First-principles data

Crystal & Space group & System & Functional & Computed band gap [eV] & experimental value \\
\hline
HgZnS2 & P3m1 & - & GW (G0W0 from PBE) & 1.09 & - \\
zinc-blende GaN & F-43m & -1.2% biaxial strain in the (001) plane & PBEsol & 1.76 & unstrained GaN (zincblende, F-43m): band gap = 3.3 eV (0 K) \\
ScYO3 & R3c & - & HSE06 & 6.26 & ScYO3 (amorphous): band gap = 6.0 eV (film) \\
ScGe$_2$SbTe$_5$ & P3m1, trigonal & - & HSE06 & 0.64 & - \\
BaSrF2Cl2 & Imma & - & HSE06@PBE & 7.10 & - \\
beta-silicon nitride & P6$_3$/m, hexagonal & P63/m before relaxation & RPBE & 4.29 & Si3N4 (cubic spinel, Fd-3m): band gap = 4.8 eV (powder, soft X-ray absorption and emission spectroscopy) \\
Zn$_4$Se$_2$TeS & Pmm2, orthorhombic & - & r²SCAN & 1.48 & - \\
VWO5 & Amm2 & on the lattice of IrWO5 & PBEsol & 0.00 & - \\
BaSrTiSnO6 & Pmmm & - & PBE & 2.38 & - \\
AlCu & P4/mmm, tetragonal & - & LDA & 0.00 & AlCu (body-centered orthorhombic): band gap = 0 eV (metallic, no gap) \\
2H-WSSe & P63mc & +3.6% shear strain between [0001] and [11-20] & HSE06 & 1.28 & WSSe (P3m1): optical gap = 1.89 eV (film, 1 layer, 4 K, reflectance contrast and photoluminescence) \\
InGaS$_2$ & R3m, rhombohedral & - & PBE+D3(BJ) & 0.95 & - \\